DFT results

We ran TPSS on cubic perovskite BaNbO3 [Pm-3m] and found that its theoretical bandgap is 0.00 eV.

When ScCoC2 [Amm2] is calculated with WC (remark: doubtful), the average band velocity magnitude at EF is 2.401 10⁵ m/s.

We ran MVS on orthorhombic HfSeH2 [Pmn21, No. 31] (under uniaxial strain of -1% in the [100] direction) and found that its theoretical bandgap is 0.62 eV.

We ran r2SCAN on Sr2Sc2O5 [C2/m] and found that its static relative permittivity is 13.4.

We ran r2SCAN on tetragonal RuWVTa [P4mm, No. 99] (under uniaxial strain of -1.5% in the [110] direction) and found that its lattice parameter along the a axis is 3.100 Å, its lattice parameter c is 6.269 Å, its crystal density is 14.24 g/cm³, its mean nearest-neighbor separation is 2.642 Å, its shortest W–neighbor distance in the first coordination shell is 2.609 Å and its largest W–ligand distance in the first coordination shell is 3.266 Å.

When LuMn2O6 [P-31m] is calculated with HSE06, the ΔEf is -2.01 eV atom⁻¹.

We ran r2SCAN on tetragonal Sn2Y4N [I4/mmm, No. 139] (in the Y4Ge2N lattice) and found that its density of states within about 0.2 eV of the Fermi energy is 0.687 states/eV per atom.

In the lab, unstrained CaGe2O5 (P1) shows a volume of 11.28 Å³/atom (diffraction). We ran rigid-ion Morse (force field) on titanite-type CaGe2O5 [C2/c] (-2% uniaxial strain along [010]) and found that its average volume per atom is 11.8 Å^3/atom.